Simulation summary

With B3LYP, we obtain for MoSeTe [P-6m2] a theoretical Eg of 1.3 eV.

Calculations on ordered W0.5Mo0.5SSe [P-3m1] (-0.5% axial strain in the [1-100] direction) with r2SCAN+D3(BJ) yield an average volume per atom of 19 Å³ per atom.

Calculations on Cs6OI4 [R-3c] with PBE yield an arithmetic mean of the Voigt and Reuss shear moduli of 4.81 GPa, a VRH-averaged elastic modulus E of 12.00 GPa, a second-order elastic constant C11 of 13.18 GPa, a second-order elastic constant C12 of 4.66 GPa and a second-order elastic constant C13 of 4.40 GPa.

With HSE06@PBE, we obtain for a sheet of ZrSnS4 (isotropic in-plane strain of -1%) an IP of 7.1 eV.

With revPBE, we obtain for BaHfNi4Al6 [P6/mmm] (-3% axial strain in the [1-100] direction) a density of states within about 0.4 eV of the Fermi energy of 0.558 states/eV per atom.

Calculations on rock-salt HfC with LDA yield a mass per unit volume of 13.18 g/cc, a mean nearest-neighbour distance of 2.290 angstrom, an a-axis length of 4.579 angstrom and an average distance from the Hf site to its 6 nearest neighbors of 2.290 angstrom. As measured, HfC (Fm-3m) has a density of 12.3 g/cm³ (rocksalt, 298 K) and a = 4.64 Å (powder, X-ray diffraction).

With LDA, we obtain for Mn2P2O7 [P21/c] (biaxial ε∥ = +1.6%, (001) plane) (remark: not the ground state) a maximum first-shell Mn–neighbour separation r_max of 2.268 angstrom and an ε⊥ (normal to the (001) plane) of -1.876 %.

Calculations on AgIn [P4/mmm] (started as Cmmm) with optB88-vdW yield an average volume per atom of 22 Å³ per atom.